First-principles data

Calculations on GeSi2O6 (C222, no. 21) (+3.6% biaxial (100) strain at constant perpendicular cell length) with PBE0@PBE yield a computed direct band gap of 6.777 eV.
With PBE, we obtain for MgZnO2 (P3m1) a computed direct band gap of 1.822 eV. When MgZnO2 (alloy, P63mc) is measured, the band gap is 4.5 eV (film).
With PBE+D3(BJ), we obtain for Bi2STe2 (R3m) a computed direct band gap of 0.600 eV. As measured, Bi2STe2 (R-3m) has a band gap of 0.22 eV (polycrystal, from the Seebeck coefficient against temperature).
Calculations on wurtzite cadmium sulphide (P6_3mc, no. 186) ((0001) in-plane biaxial strain of +1.2%) with PBEsol yield a computed direct band gap of 1.072 eV. Measurements on unstrained CdS (greenockite, P63mc) find a band gap of 2.4 eV.
With HSE06@PBE, we obtain for Ge2N2O (Cmc2_1, no. 36) ((100) in-plane biaxial strain of +2.4%) a computed direct band gap of 3.713 eV.
Calculations on Ge3Zr2TiO9 (Amm2) with PBE0 yield a computed direct band gap of 4.702 eV.
With LDA, we obtain for WMoSSe3 (P3m1, no. 156) a computed direct band gap of 1.064 eV.
With HSE06@PBE, we obtain for Mg3ZnO4 (Imm2) a computed direct band gap of 4.299 eV.
With HSE06, we obtain for Cd2SeTe (R3m) a computed direct band gap of 1.090 eV.
Calculations on YGa3Al4N8 (Cm, no. 8) with PBEsol0 yield a computed direct band gap of 4.563 eV.
With HSE03, we obtain for In2AlAs3 (I-4m2, no. 119) a computed direct band gap of 0.707 eV.
With LDA, we obtain for Li8HfO6 (R-3) (at 2.5 GPa) a computed direct band gap of 5.685 eV.
Calculations on Zn3SeTe2 (P3m1) with AM05 yield a computed direct band gap of 0.649 eV.
Calculations on Li2TaNbO6 (C2, no. 5) (+1% uniaxial deformation along [001]) with HSE06@PBE yield a computed direct band gap of 5.889 eV.
With PBE, we obtain for GaBAs2 (R3m) (+2% biaxial strain in the (10-10) plane, other dimensions held) (remark: doubtful: the gap is so narrow that the bands may be crossed or inverted) a computed direct band gap of 0.115 eV.
Calculations on Ba2TiSnO6 (P4mm, no. 99) ((001) in-plane biaxial strain of -1%) with PBEsol yield a computed direct band gap of 2.817 eV.
Calculations on Sr2HfSnO6 (I4/m, no. 87) with PBE0 yield a computed direct band gap of 6.716 eV.
With PBE+D3(BJ), we obtain for indium monosulfide (C2/m, no. 12) a computed direct band gap of 1.451 eV. Experiment gives InS (Pnnm) a smallest direct gap of 2.44 eV (single crystal, 300 K, optical measurements).
With GW (G0W0 from PBE), we obtain for tetragonal yttrium oxychloride ([001]–[100] shear strain: +1.12%) a computed direct band gap of 6.834 eV.
With HSE06@PBE, we obtain for PbZn3Se2Te2 (Cm, no. 8) ((010) in-plane biaxial strain of +1.2%) a computed direct band gap of 1.949 eV.
With HSE06, we obtain for niobium mononitride (I4_1md, no. 109) a computed direct band gap of 1.203 eV.
With HSE06@PBE, we obtain for silicon diselenide (P3_121, no. 152) a computed direct band gap of 2.477 eV.
Calculations on Mg2ZnO3 (P-3m1, no. 164) (+0.8% uniaxial deformation along [0001]) with r2SCAN yield a computed direct band gap of 3.923 eV.
Calculations on indium oxybromide (Pmmn, no. 59) (+1.5% uniaxial deformation along [010]) with GW (G0W0 from PBE) yield a computed direct band gap of 3.644 eV.